Within r2SCAN+D3(BJ), triclinic C10H6Br2AgI4N2 (No. 2) (at 2 gigapascals) (remark: doubtful: the average over energy may be far from the value at the Fermi level itself, and can even change the other way) is found to have a near-Fermi-level density of states (DOS, window half-width ≈ 0.4 eV) of 0.116 states/eV per atom.

rhombohedral RbAuF6 (rubidium gold fluoride) (No. 166) was studied in PET-MAD-S 1.6 (machine-learned potential), where its formation energy from the elements equals -1.70 eV atom⁻¹.

monoclinic ordered Y2Se0.5Te2.5 (No. 12) (+2.4% (010) biaxial strain) was studied in SG4, where its near-Fermi-level density of states (DOS, window half-width ≈ 0.2 eV) equals 0.147 states/eV per atom.

Within hybrid DFT (HSE06), triclinic V2MoS6 (vanadium molybdenum sulfide) (No. 2) (fixed V2MoSe6 cell) (remark: doubtful) is found to have a calculated E_gap of 0.31 eV.

Within DFT (PBEsol), trigonal Ba2Al3FeO8 (barium aluminum iron oxide) (No. 143) is found to have a net magnetization of 0.36 Bohr magnetons per atom.

Experimentally, FeS (hexagonal troilite, P-62c) has a band gap of 0.04 eV. FeS (P-6m2) was studied in MS1 (remark: not the ground state), where its calculated E_gap equals 0.00 eV.

TiVCSi (P-3m1) (-2.4% uniaxial strain along [0001]) was studied in DFT (r2SCAN), where its a-axis length equals 3.019 angstrom, its cell length c equals 12.05 angstrom, its density ρ equals 4.849 g/cm^3, its average distance from each atom to its closest neighbor equals 2.184 angstrom, its shortest V nearest-neighbour distance equals 2.041 angstrom and its distance from V to its farthest first-shell neighbor equals 2.041 angstrom.

orthorhombic NaLi2AgI4 (sodium lithium silver iodide) (No. 40) was studied in r2SCAN+D3(BJ)-ATM, where its conduction-band effective mass equals 0.31 m_0.

monoclinic HfTaSi4C6 (No. 8) was studied in DFT (r2SCAN), where its cell volume per atom equals 11.8 Å³/atom.

Within DFT (PBEsol), alpha-NiS (No. 194) (biaxially strained by -2.25% in the (0001) plane, cell otherwise fixed) is found to have a near-Fermi-level density of states (DOS, window half-width ≈ 0.2 eV) of 0.594 states/eV per atom, an energy relative to the unstrained structure of 15.95 meV per atom and a mean in-plane stress σ∥ (positive = tensile) of -9.131 GPa.

Within DFT (PBEsol), rhombohedral MnTiF6 (manganese titanium fluoride) (No. 148) is found to have a net magnetization of 0.62 Bohr magnetons per atom.

Within DFT (PBEsol), cubic Ca2ScBiO6 (calcium scandium bismuth oxide) (No. 225) is found to have a formation energy from the elements of -2.32 eV atom⁻¹.